[B3LYP] w-boron nitride in P6₃mc, pressure: 8 GPa: calculated smallest direct gap = 10.51 eV [lab value: BN (hexagonal layered, P63/mmc): smallest direct gap = 6.36 eV (film, 300 K, photocurrent excitation spectroscopy)]
[PET-OMat-S (machine-learned potential)] In2PSb in P-4m2: formation energy = -0.13 eV/atom
[PBE] molybdenum iridium oxide MoIrO₆ in P4/mmm, pressure: 20 GPa: change in volume = -7.702 %
[r2SCAN] rock-salt LaP in Fm-3m, -1.5% biaxial strain in the (001) plane (remark: doubtful): density of states within about 0.2 eV of the Fermi level = 0.076 states/eV per atom
[PBE+D4] Al₂SiO₅ in Pnma, fixed Ga₂SiO₅ cell: calculated band gap = 4.37 eV [lab value: unstrained Al2SiO5 (Pnma): band gap = 9.1 eV (single crystal, XPS valence edge plus core-level electron energy loss onset)]
[PBE] gallium indium nitride GaIn₃N₄ in Pm, biaxial ε_∥ = +1%, (001) plane: longest distance from N to its first shell of neighbours = 2.229 Å, strain normal to the (001) plane = -0.790 %
[MACE-MPA-0 (machine-learned potential)] sodium barium tin oxide Na₂BaSnO₄ in P-6m2: lowest optical phonon at the zone centre (negative if imaginary) = 38.02 cm⁻¹
[GFN1-xTB (tight binding)] Pt₂SSe₃ in C2/m: volume = 18.7 Å³/atom
[PBE] cobalt hafnium zirconium silicide Co₄HfZrSi₄ in C2/m: volume = 13.5 Å³/atom
[PBE] molybdenum tungsten oxide MoWO₅ in I4mm, fixed TiWO₅ cell: density of states within about 0.2 eV of the Fermi level = 0.391 states/eV per atom
[PBE+U] Y4TiMn3O14 in R-3m: largest spin moment on one atom = 3.180 μB
[rVV10] Mo₂Al intermetallic in I4/mmm, fixed Cr₂Al cell: calculated band gap = 0.00 eV
[PET-MAD-S 1.6 (machine-learned potential)] Sn3SeTe2 in C2/m, +1.6% uniaxial strain along [010], other dimensions held: energy relative to the unstrained cell = 1.661 meV/atom, uniaxial stress, positive in tension = 1.039 GPa
[HSE06] CaLiAs in P-62m: calculated band gap = 1.99 eV
[PBE] Al2NP in R3m, -1.5% uniaxial strain along [0001]: lowest optical phonon at the zone centre (negative if imaginary) = 149.9 cm⁻¹
[PBEsol] indium gallium aluminum phosphide InGaAlP₃ in Imm2, biaxial ε_∥ = +3%, (001) plane: lowest optical phonon at the zone centre (negative if imaginary) = 76.21 cm⁻¹
[PBEsol] CuPt-ordered In₂PAs: shear modulus (Hill average) = 28.60 GPa, Young's modulus (Hill average) = 73.99 GPa, elastic constant C11 = 104.2 GPa, elastic constant C12 = 41.93 GPa, elastic constant C13 = 33.48 GPa, elastic constant C33 = 111.0 GPa
[rVV10] tin platinum selenide SnPtSe₄ in P-3m1, biaxial ε_∥ = -1.5%, (0001) plane: density of states within about 0.2 eV of the Fermi level = 0.154 states/eV per atom, energy relative to the unstrained cell = 3.982 meV/atom, mean in-plane stress, positive in tension = -1.807 GPa
[PBE] NiCu₂Zn intermetallic in P4/mmm, +1.6% uniaxial deformation along [110]: mean transverse strain = -0.473 %
[r2SCAN] cesium rubidium platinum chloride Cs₃RbPt₂Cl₁₂ in P-4m2, strained +6.75% in shear between [001] and [100]: static dielectric constant = 5.3
[PBE] TiHfSrBaO₆ in Pmmm, [001] axis strained by +1.5%, remaining dimensions unchanged: mean distance to the nearest neighbour = 2.191 Å, shortest distance from Ti to its first shell of neighbours = 1.997 Å, longest distance from Ti to its first shell of neighbours = 2.054 Å
[GW (G0W0 from PBEsol)] stannic oxide in I4₁/amd, fixed TiO₂ cell: calculated band gap = 5.54 eV [lab value: SnO2 (phase not stated): band gap = 3.5 eV (approximate value, undoped n-type)]
[HSE06] caesium hexafluorozirconate in P-3m1: calculated band gap = 9.28 eV
[PBE] Y₅Co₅Ga intermetallic in Cmcm: magnetic moment = 0.00 μB/atom